DFT results

HgCaOSe (P3m1) by MACE-MPA-0 (machine-learned potential) -> second-order elastic constant C44 1.76 GPa, Voigt-Reuss-Hill Poisson ratio ν_VRH 0.443
Ga2SeS (P-6m2) by PET-MAD-S 1.6+D3(BJ) (machine-learned potential) -> second-order elastic constant C44 10.00 GPa, Voigt-Reuss-Hill Poisson ratio ν_VRH 0.251
hexagonal tungsten mononitride (P-6m2) by PET-MAD-S 1.6 (machine-learned potential) -> second-order elastic constant C44 91.45 GPa
Ba2CoNiTe4 (P4mm) by SevenNet-l3i5 (machine-learned potential) -> second-order elastic constant C44 7.75 GPa, Voigt-Reuss-Hill Poisson ratio ν_VRH 0.341, polycrystalline longitudinal sound velocity 2.885 km s⁻¹, polycrystalline transverse sound velocity 1.417 km s⁻¹, Debye temperature derived from elastic moduli 153.4 K
Ti2NbC2N (I4mm) by PET-OMat-S (machine-learned potential) -> second-order elastic constant C44 142.7 GPa
LaCoAgSi2 (I-4m2) by PET-OMat-S (machine-learned potential) -> second-order elastic constant C44 72.37 GPa
ScInN2 (R-3m) by PET-OMat-S+D3(BJ) (machine-learned potential) -> second-order elastic constant C44 86.08 GPa, Voigt-Reuss-Hill Poisson ratio ν_VRH 0.252, polycrystalline longitudinal sound velocity 6.963 km s⁻¹, polycrystalline transverse sound velocity 4.012 km s⁻¹, Debye temperature derived from elastic moduli 580.0 K
Al2AsSb (P-4m2) by MACE-MPA-0 (machine-learned potential) -> second-order elastic constant C44 38.31 GPa, Voigt-Reuss-Hill Poisson ratio ν_VRH 0.297, Vickers hardness predicted by an empirical model 4.272 GPa, polycrystalline longitudinal sound velocity 4.983 km s⁻¹, polycrystalline transverse sound velocity 2.677 km s⁻¹, Debye temperature derived from elastic moduli 299.0 K
Sr3Mn2O5Br2 (I4/mmm) by MACE-MPA-0 (machine-learned potential) (remark: doubtful: it relaxed to a cell whose proportions differ from the given one's by over 8%) -> second-order elastic constant C44 4.88 GPa, Voigt-Reuss-Hill Poisson ratio ν_VRH 0.259
boron nitride (BN) (P-6m2) by GFN1-xTB (tight binding) -> second-order elastic constant C44 0.40 GPa, Voigt-Reuss-Hill Poisson ratio ν_VRH 0.240 [lab value: BN (cubic, F-43m): Poisson's ratio = 0.15]
rock-salt HfN (Fm-3m) by PBE -> second-order elastic constant C44 120.0 GPa, Voigt-Reuss-Hill Poisson ratio ν_VRH 0.255, polycrystalline longitudinal sound velocity 5.941 km s⁻¹, polycrystalline transverse sound velocity 3.408 km s⁻¹, Debye temperature derived from elastic moduli 497.1 K [lab value: C44 = 150 GPa (295 K, neutron scattering), Poisson's ratio = 0.28 (sound velocity), Debye temperature = 291 K (NaCl type, 298 K, diffraction, X-ray Debye-Waller factors)]
FeCo6Pt (P4/mmm) by EAM (force field) -> second-order elastic constant C44 99.20 GPa, Voigt-Reuss-Hill Poisson ratio ν_VRH 0.369, polycrystalline longitudinal sound velocity 4.714 km s⁻¹, polycrystalline transverse sound velocity 2.148 km s⁻¹, Debye temperature derived from elastic moduli 319.4 K
BaAl2SnO6 (P4/mmm) by MACE-MPA-0 (machine-learned potential) -> second-order elastic constant C44 28.54 GPa
Ga6PAs5 (P3m1) by MACE-MPA-0 (machine-learned potential) -> second-order elastic constant C44 28.57 GPa
mercuric telluride (HgTe) (P3_221) by PET-MAD-S 1.6+D3(BJ) (machine-learned potential) -> second-order elastic constant C44 18.63 GPa, Voigt-Reuss-Hill Poisson ratio ν_VRH 0.253 [lab value: HgTe (F-43m): Poisson's ratio = 0.35 (290 K, Hill average from single-crystal stiffnesses)]
CsLaO2 (P4mm) by MACE-MPA-0 (machine-learned potential) (remark: doubtful: it relaxed to a cell whose proportions differ from the given one's by over 8%) -> second-order elastic constant C44 12.34 GPa, Voigt-Reuss-Hill Poisson ratio ν_VRH 0.342
InBSb2 (R3m) by PET-MAD-S 1.6 (machine-learned potential) -> second-order elastic constant C44 28.49 GPa, Voigt-Reuss-Hill Poisson ratio ν_VRH 0.273, Vickers hardness predicted by an empirical model 4.279 GPa, polycrystalline longitudinal sound velocity 3.900 km s⁻¹, polycrystalline transverse sound velocity 2.178 km s⁻¹, Debye temperature derived from elastic moduli 244.8 K
Lu2NiSi3 (P-6m2) by PET-OMat-S (machine-learned potential) -> second-order elastic constant C44 64.12 GPa, Voigt-Reuss-Hill Poisson ratio ν_VRH 0.302, polycrystalline longitudinal sound velocity 4.506 km s⁻¹, polycrystalline transverse sound velocity 2.399 km s⁻¹, Debye temperature derived from elastic moduli 307.5 K
cubic zirconium mononitride by r2SCAN -> second-order elastic constant C44 124.1 GPa, Voigt-Reuss-Hill Poisson ratio ν_VRH 0.253, polycrystalline longitudinal sound velocity 8.079 km s⁻¹, polycrystalline transverse sound velocity 4.649 km s⁻¹, Debye temperature derived from elastic moduli 670.1 K [lab value: C44 = 138 GPa (rock salt), Poisson's ratio = 0.25, Debye temperature = 515 K (calorimetric)]
In2NAs (P-4m2) by PBEsol -> second-order elastic constant C44 36.56 GPa, Voigt-Reuss-Hill Poisson ratio ν_VRH 0.340, Vickers hardness predicted by an empirical model 4.540 GPa, polycrystalline longitudinal sound velocity 4.436 km s⁻¹, polycrystalline transverse sound velocity 2.183 km s⁻¹, Debye temperature derived from elastic moduli 264.7 K
Au2CuAl (I-4m2) by EAM (force field) -> second-order elastic constant C44 51.78 GPa, Voigt-Reuss-Hill Poisson ratio ν_VRH 0.372
CdZn3O4 (P3m1) by PET-OMAD-S (machine-learned potential) -> second-order elastic constant C44 24.94 GPa, Voigt-Reuss-Hill Poisson ratio ν_VRH 0.389, polycrystalline longitudinal sound velocity 5.309 km s⁻¹, polycrystalline transverse sound velocity 2.266 km s⁻¹, Debye temperature derived from elastic moduli 326.1 K
CuNbO3 (R-3c) by SevenNet-l3i5 (machine-learned potential) -> second-order elastic constant C44 57.14 GPa, frequency of the highest optical mode at Γ in the computed cell 734.1 cm⁻¹, Voigt-Reuss-Hill Poisson ratio ν_VRH 0.384, polycrystalline longitudinal sound velocity 6.708 km s⁻¹, polycrystalline transverse sound velocity 2.908 km s⁻¹, Debye temperature derived from elastic moduli 433.9 K
delta-titanium mononitride by PBEsol -> second-order elastic constant C44 168.7 GPa, Voigt-Reuss-Hill Poisson ratio ν_VRH 0.229, polycrystalline longitudinal sound velocity 10.13 km s⁻¹, polycrystalline transverse sound velocity 6.007 km s⁻¹, Debye temperature derived from elastic moduli 940.0 K [lab value: C44 = 163 GPa (cubic), Poisson's ratio = 0.25, longitudinal speed of sound = 9.4 km/s (Brillouin scattering), transverse speed of sound = 5.72 km/s (Brillouin scattering), Debye temperature = 650 K]
Ga6AlP3As4 (R3m) by GFN1-xTB (tight binding) -> second-order elastic constant C44 29.45 GPa, Voigt-Reuss-Hill Poisson ratio ν_VRH 0.275, Vickers hardness predicted by an empirical model 4.973 GPa, polycrystalline longitudinal sound velocity 4.957 km s⁻¹, polycrystalline transverse sound velocity 2.760 km s⁻¹, Debye temperature derived from elastic moduli 321.8 K
CsCl-type nickel monoaluminide by PBEsol -> second-order elastic constant C44 128.1 GPa, Voigt-Reuss-Hill Poisson ratio ν_VRH 0.305, polycrystalline longitudinal sound velocity 6.787 km s⁻¹, polycrystalline transverse sound velocity 3.594 km s⁻¹, Debye temperature derived from elastic moduli 525.6 K [lab value: C44 = 112 GPa (B2, single crystal, 298 K), Poisson's ratio = 0.318 (ultrasonic pulse-echo)]
titanium (Ti) (Fm-3m) by revPBE -> second-order elastic constant C44 60.47 GPa
In2PAs (P-4m2) by LDA (remark: doubtful) -> second-order elastic constant C44 38.28 GPa, Voigt-Reuss-Hill Poisson ratio ν_VRH 0.299, Vickers hardness predicted by an empirical model 4.370 GPa, polycrystalline longitudinal sound velocity 4.362 km s⁻¹, polycrystalline transverse sound velocity 2.335 km s⁻¹, Debye temperature derived from elastic moduli 261.3 K
NiCuAl3 (P3m1) by PET-OMat-S (machine-learned potential) -> second-order elastic constant C44 72.93 GPa, Voigt-Reuss-Hill Poisson ratio ν_VRH 0.231, polycrystalline longitudinal sound velocity 6.883 km s⁻¹, polycrystalline transverse sound velocity 4.071 km s⁻¹, Debye temperature derived from elastic moduli 553.8 K
LiMgH2 (P4/mmm) by MACE-MPA-0 (machine-learned potential) -> second-order elastic constant C44 22.72 GPa, Voigt-Reuss-Hill Poisson ratio ν_VRH 0.206, polycrystalline longitudinal sound velocity 7.373 km s⁻¹, polycrystalline transverse sound velocity 4.486 km s⁻¹, Debye temperature derived from elastic moduli 650.2 K
ScGa2AlO6 (R3) by MACE-MPA-0 (machine-learned potential) -> second-order elastic constant C44 77.87 GPa, Voigt-Reuss-Hill Poisson ratio ν_VRH 0.306, polycrystalline longitudinal sound velocity 7.781 km s⁻¹, polycrystalline transverse sound velocity 4.112 km s⁻¹, Debye temperature derived from elastic moduli 632.2 K
MgCdSe2 (R3m), with the lattice vectors of MgCdS2 by SevenNet-0+D3(BJ) (machine-learned potential) -> second-order elastic constant C44 6.76 GPa, Voigt-Reuss-Hill Poisson ratio ν_VRH 0.463, polycrystalline longitudinal sound velocity 4.442 km s⁻¹, polycrystalline transverse sound velocity 1.170 km s⁻¹, Debye temperature derived from elastic moduli 138.5 K